LiC₃₂O₄N₂H₃₃ (No. 1) by r2SCAN+D4 -> E_form -0.1 eV atom⁻¹
LiNiBi (No. 194) by r2SCAN+rVV10 -> E_form -0.2 eV atom⁻¹
LaW₂Si₂C (No. 123) by r2SCAN -> E_form -0.4 eV atom⁻¹
GdBeBO₄ (No. 1) by r2SCAN -> E_form -3.1 eV atom⁻¹
ThHfMoRe₃ (No. 186), without spin polarization by r2SCAN -> E_form -0.1 eV atom⁻¹
Cd₂Sn₇Te₁₀ (No. 166) by r2SCAN -> E_form -0.3 eV atom⁻¹
Ga(NH₂)F₂ (No. 9) by r2SCAN -> E_form -1.6 eV atom⁻¹
ordered Mg₀.₂₅Cd₀.₅Zn₀.₂₅S (No. 82) by r2SCAN+rVV10 -> E_form -1.0 eV atom⁻¹
Tl₃GeS₃ (No. 12) by vdW-DF3-opt2 -> E_form -0.3 eV atom⁻¹
CoGa(BO₃)₂ (No. 148) by r2SCAN -> E_form -2.1 eV atom⁻¹
Nb₂SiS₄F₃ (No. 8) by vdW-DF3-opt2 -> E_form -1.9 eV atom⁻¹
Nb8O (Fmmm) by r2SCAN -> E_form -0.5 eV atom⁻¹
NaY7C4 (P-6m2), no spin by r2SCAN -> E_form -0.3 eV atom⁻¹
PtAs₂ (platinum diarsenide) (No. 205) by r2SCAN -> E_form -0.6 eV atom⁻¹ [observed: formation enthalpy = -176 kJ/mol (give or take 0.051, at 298 K, from decomposition pressures by torsion effusion)]
NaCa₁₄B₅N₁₅ (No. 83) by r2SCAN -> E_form -1.2 eV atom⁻¹
LiBiOTe (No. 129) by HSE06 -> E_form -0.9 eV atom⁻¹
Fe11O17 (C2/c) by r2SCAN+U -> E_form -1.6 eV atom⁻¹
Th₉O₁₀Te₈ (No. 139) by r2SCAN+rVV10 -> E_form -3.1 eV atom⁻¹
LiGa₂PN₄ (No. 82) by r2SCAN -> E_form -0.7 eV atom⁻¹
NbAlB₄ (No. 191) by r2SCAN -> E_form -0.4 eV atom⁻¹
Ba3NTe (Pm-3m) by r2SCAN -> E_form -1.1 eV atom⁻¹
Li₉Mg₆AlO₁₂ (No. 10) by r2SCAN -> E_form -2.5 eV atom⁻¹
Cu₅Sb₄Te₅ (No. 44) by r2SCAN -> E_form 0.0 eV atom⁻¹
La₂MgSi₂ (No. 71) by r2SCAN -> E_form -0.6 eV atom⁻¹